Calculated properties

When MgSc<sub>2</sub>GeO<sub>6</sub> [P2<sub>1</sub>/c] (under an applied pressure of 5 GPa) is calculated with rigid-ion Morse (force field), the cell volume per atom is 10 Å³/atom. As measured, BeCo (Pm-3m) has a volume of 8.85 Å³/atom (diffraction). We ran PBE on B2 BeCo and found that its cell volume per atom is 9 Å³/atom. When Pb<sub>2</sub>SeTe [R-3m] is calculated with LDA, the E<sub>form</sub> is -0.4 eV atom⁻¹. When SrZn2As2 [P4/nmm] is calculated with PBE, the cell volume per atom is 22 Å³/atom. When InLiO [P4/mmm] (+1% isotropic strain within the (001) plane) is calculated with LDA (remark: without LO-TO splitting), the highest optical phonon frequency at Γ is 383 cm^-1. We ran PBEsol on Ge<sub>5</sub>Si<sub>3</sub> [P3m1] (+2.4% (0001) biaxial strain, out-of-plane dimension fixed) and found that its strain-induced change in total energy is 14.88 meV per atom and its ⟨σ<sub>∥</sub>⟩ (tension positive) is 4.275 GPa. We ran Stillinger-Weber (force field) on Cd3HgSe2Te2 [P3m1] and found that its compression modulus is 47 GPa. When NaAsF6 [Fm-3m] (on the lattice of NaSbF6) is calculated with r2SCANh, the theoretical electronic band gap is 6.9 eV. When In<sub>2</sub>GaAlS<sub>6</sub> [R3] is calculated with MACE-MPA-0 (machine-learned potential), the cell volume per atom is 20 Å³/atom. When LiInTe<sub>2</sub> [R3m] is calculated with MACE-MPA-0 (machine-learned potential), the lowest zone-center optical phonon frequency (negative if imaginary) is 37.03 cm^-1. When CdZnTe<sub>2</sub> [P3m1] is calculated with HSE06@PBE, the theoretical electronic band gap is 1.5 eV. We ran LDA on YCoCu [Imma] and found that its density of electronic states g(E) within roughly 0.2 eV on either side of the Fermi level is 0.965 states/eV per atom, its spin polarization near the Fermi level is -32.46 % and its maximum local spin moment is 0.412 μ_B.